Simulation summary

| formula | space group | lab value | functional | theoretical band-gap energy [eV] |
|---|---|---|---|---|
| mercury tin selenide HgSnSe | Cmme | - | HSE06+D3 | 0.00 |
| calcium ruthenium rhenium oxide Ca24Ru5ReO36 | P-3 | - | HSE06 | 0.88 |
| magnesium zinc sulfide MgZn3S4 | Pmn21 | Zn0.75Mg0.25S (alloy, P63mc): band gap 3.95 eV (film, 300 K, optical transmission) | G0W0 with spin-orbit coupling | 4.14 |
| RhAlSi | P21/m | - | r2SCAN | 0.00 |